How well do first-principles methods describe Pb2SnO4 (Pbam)?

Bulk modulus
- measured: 36 GPa (orthorhombic ambient phase, high-pressure powder X-ray diffraction)
- calculated, r²SCAN+rVV10: 51 GPa